Calculated properties

Task: estimate the HSE06 result for Ag2Ga2GeO6 (C2/m, No. 12).
Answer: calculated bandgap 2.44 eV

Task: estimate the HSE12 result for NbC (niobium carbide) (P-6m2, No. 187).
Answer: calculated bandgap 0.00 eV
In experiments on NbC (Fm-3m), the band gap is 0 eV (a metal, no gap).

Task: estimate the HSE06 result for the (110) surface of La4PdAg3 (P4/mmm, No. 123) (thickness t = 5.3 Å).
Answer: calculated bandgap 0.00 eV

Task: estimate the HSE06 result for the (110) surface of Y2NiIn (P4/mmm, No. 123) (thickness t = 12.0 Å).
Answer: calculated bandgap 0.00 eV

Q: What does LDA give for MgRh4Se8 (F-43m, No. 216)?
A: The calculated bandgap is 0.00 eV.

Task: estimate the r2SCAN+SOC result for the (110) surface of ZrVAg (P4/nmm, No. 129) (thickness t = 8.6 Å).
Answer: calculated bandgap 0.00 eV

Q: What does AM05 give for Ca3SeC3 (P-6m2, No. 187)?
A: The calculated bandgap is 1.14 eV.

Task: estimate the HSE06 result for the (010) surface of Cd3S2Se (Cc, No. 9) (thickness t = 7.3 Å).
Answer: calculated bandgap 2.45 eV

Q: What does SCAN give for Zr2CoPt (Pmc21, No. 26)?
A: The calculated bandgap is 0.00 eV.

Q: What does HSE03 give for a slab model of the (010) surface of CaMg5Sn6 (~14 Å slab cut parallel to {110} of the tetragonal parent structure, with Zn occupying the outermost Mg sites)?
A: The calculated bandgap is 0.00 eV.

Task: estimate the HSE06 result for the (11-20) surface of SrPtAs (P-6m2) (8.5 Å film).
Answer: calculated bandgap 0.00 eV
In the lab, bulk SrPtAs (P63/mmc) shows a band gap of 0 eV (a metal, no gap).

Q: What does r2SCAN give for the (100) surface of Au5In2 (C2/c, No. 15) (thickness t = 13.1 Å)?
A: The calculated bandgap is 0.00 eV.

Task: estimate the HSE03 result for the (110) surface of Mg3La4Co2 (P2/m, No. 10) (thickness t = 6.6 Å).
Answer: calculated bandgap 0.00 eV

Q: What does MGGAC give for a (010) film of Hf3Pd2NiGaAl2 (about 12 Å thick ({10-10} on the underlying hexagonal axes), with Au for the outermost Pd)?
A: The calculated bandgap is 0.00 eV.

Q: What does HISS give for Zr2MoSi2 (P4/mbm)?
A: The calculated bandgap is 0.00 eV.

Q: What does r2SCAN give for the (100) surface of RbK2NbO4 (I-42m, No. 121) (thickness t = 14.8 Å)?
A: The calculated bandgap is 3.42 eV.

Q: What does r2SCAN give for a slab model of the (100) surface of W3Al8 (thickness ≈ 13 Å, indexed as {320} in the underlying tetragonal cell)?
A: The calculated bandgap is 0.00 eV.

Task: estimate the HISS result for AgAl (P4/mmm, No. 123).
Answer: calculated bandgap 0.00 eV

Task: estimate the N12-SX result for the (11-20) surface of Cd3Hg2SeTe4 (R3m) (9.1 Å film).
Answer: calculated bandgap 1.71 eV

Task: estimate the HSE06 result for the (110) surface of ordered Hf0.5Ti1.5Cu (P4mm, No. 99) (thickness t = 4.2 Å).
Answer: calculated bandgap 0.00 eV

Q: What does HISS+SOC give for the (010) surface of B3PAsSb (Cm) (5.1 Å film)?
A: The calculated bandgap is 0.30 eV.

Task: estimate the HSE06 result for the (0001) surface of Ta3Te4 (P63/m) (5.3 Å film).
Answer: calculated bandgap 0.00 eV

Q: What does HSE06+D3(BJ) give for As3S2 (C2/m, No. 12)?
A: The calculated bandgap is 0.00 eV.

Task: estimate the HSE06 result for the (110) surface of BaPt3As (Cmcm, No. 63) (thickness t = 10.9 Å).
Answer: calculated bandgap 0.00 eV

Q: What does HSE06 give for PtTaNbTe6 (Cm, No. 8)?
A: The calculated bandgap is 0.00 eV.

Q: What does r2SCAN+rVV10 give for Fe3C-type Pt3Si?
A: The calculated bandgap is 0.00 eV.

Task: estimate the PBEsol result for the (100) surface of ZrTiTe3 (P21/m, No. 11) (thickness t = 13.5 Å).
Answer: calculated bandgap 0.00 eV

Task: estimate the HSE06 result for a 2D slab of CoTeMoO6 (P21212, No. 18) (2-layer) (remark: not the ground state).
Answer: calculated bandgap 3.29 eV

Q: What does r2SCAN give for the (110) surface of AuSnSb2 (I-42d) (4.5 Å film)?
A: The calculated bandgap is 0.00 eV.

Q: What does optB88-vdW give for a (110) film of Pd3In2Sb (about 12 Å thick (on the ordered crystal's own axes), with Tl for the outermost In)?
A: The calculated bandgap is 0.00 eV.

Q: What does AM05 give for LaY2IrO7 (Cmcm, No. 63)?
A: The calculated bandgap is 0.00 eV.

Task: estimate the PBEsol+DMFT result for the (010) surface of Ir5RhAl6 (Cmmm, No. 65) (thickness t = 19.0 Å).
Answer: calculated bandgap 0.00 eV